Within r²SCAN, AgBiO2 (silver bismuth oxide) in R-3m is found to have a formation energy of -0.76 eV/atom.
YAl4B in P6/mmm was studied in GGA-PBE, where its density equals 3.47 g/cm^3, its decomposition energy ΔE_d (compound minus competing phases) equals 196 meV/atom, its cohesive energy per atom equals 4.18 eV/atom and its D(E_F) equals 0.38 per eV per atom.
Within optB86b-vdW, Tl2PbGeI6 in R3 is found to have a theoretical band gap of 1.53 eV.
Within r²SCAN+rVV10, KPd3Bi2Te2 (potassium palladium bismuth telluride) in P-3m1 is found to have a plasma frequency spread Δω_p (max − min) of 2.98 eV.
Within r²SCAN, with a core hole, LaAuSb2 (lanthanum gold antimonide) in P4/nmm (element: Au) is found to have a mean E_B(Au 4f7/2) with the core hole included of 84.13 eV and a span of 4f7/2 XPS binding energies over all gold sites of 0.00 eV.
LiSc2TcAg2 in P4/mmm was studied in GGA-PBEsol, where its density equals 6.71 g/cm^3 and its D(E_F) equals 0.55 per eV per atom.
Within r²SCAN, intermetallic Mg3Hg in Pm-3m is found to have a formation energy of -0.14 eV/atom. When Mg3Hg (phase not stated) is measured, the formation enthalpy is -0.219 eV/atom (298 K, Knudsen effusion mass spectrometry).
double perovskite Cs2AgInF6 in Fm-3m was studied in HSE, where its theoretical direct band gap equals 4.09 eV.
SiS2 in P21/c was studied in vdW-DF-cx, where its magnetic moment equals 0.00 μ_B/atom.
NaSnTeI in Pmm2 was studied in r²SCAN+rVV10, where its theoretical E_P at the smallest direct gap equals 2.22 eV.
GeSb2O6 in P312 was studied in r²SCAN+rVV10, where its formation energy equals -1.58 eV/atom.
Sr(HF)2(HF2)F in P1 was studied in r²SCAN, where its density equals 2.96 g/cm^3 and its cohesive energy per atom equals 4.00 eV/atom.
Within r²SCAN, LiSc3O4 (lithium scandium oxide) in I4/mmm is found to have a transport spin polarization (negative if minority spins dominate) of 0.0 %, an ω_p,min over all directions of 3.73 eV, a plasma frequency maximized over polarization directions of 5.67 eV, a resistivity–MFP product of 11.9 10⁻¹⁶ Ω m², a best-axis resistivity scaling figure of merit ρ_0 × λ of 9.9 10⁻¹⁶ Ω m² and a ρλ figure of merit along the least favorable axis of 20.2 10⁻¹⁶ Ω m².
TiAl2 in I4/mmm was studied in r²SCAN, where its volume per atom equals 16.0 Å³/atom. When TiAl2 (Cmmm) is measured, the volume is 16.09 Å³/atom (diffraction).
Within r²SCAN+rVV10, LiAl(CN2)2 in C2/m is found to have a magnetic moment of 0.00 μ_B/atom.
Within a learned potential, which relaxed it where DFT didn't, LuFeScN3 (lutetium iron scandium nitride) in Imm2 is found to have a MLIP-relaxed volume of 11.24 Å³/atom, a formation energy after relaxation with a machine-learned potential only of -1.244 eV/atom and a ΔE_hull from MLFF-only structural relaxation of 159 meV/atom.
trigonal Li2ZrF6 was studied in HSE, where its volume per atom equals 11.2 Å³/atom. Experimentally, it has a volume of 11.09 Å³/atom (diffraction).
Within GGA-PBEsol, BaCu2P2 (barium copper phosphide) in I4/mmm is found to have a magnetic moment of 0.00 μ_B/atom.
Within r²SCAN+rVV10, DyOCl in R-3m is found to have a formation energy of -3.54 eV/atom. In experiments on DyOCl (P4/nmm), the formation enthalpy is -986.2 kJ/mol (powder, average of published experimental values).
Within TASK, CaHg2TiF6 in Fm-3m is found to have a TASK-calculated energy separation between the lowest direct gap and the fundamental gap of 0.12 eV.
Within r²SCAN+rVV10, RbIO2F2 in Pca21 is found to have a formation energy of -1.59 eV/atom. Measurements on it find a formation enthalpy of -875.3 kJ/mol (298 K, solution calorimetry).
CaAuGe (calcium gold germanide) in P63/mmc was studied in r²SCAN, where its largest site-resolved magnetic moment equals 0.14 μB, its magnetization equals 0.08 T, its magnitude of the spin polarisation of the Fermi-level density of states equals 5 % and its energy of the lowest non-ferromagnetic order relative to the ferromagnetic state equals 5.7 meV per magnetic atom.
Within a learned potential, Reuss's bound at 300 K, on a structure that the potential relaxed and DFT didn't, ScZr3Nb2Sn3 in P63/mcm is found to have a K_R (300 K, MLIP) of 116.7 GPa.
Within GGA-PBEsol, Rb2Ti3O7 in R-3m is found to have a volume per atom of 16.8 Å³/atom.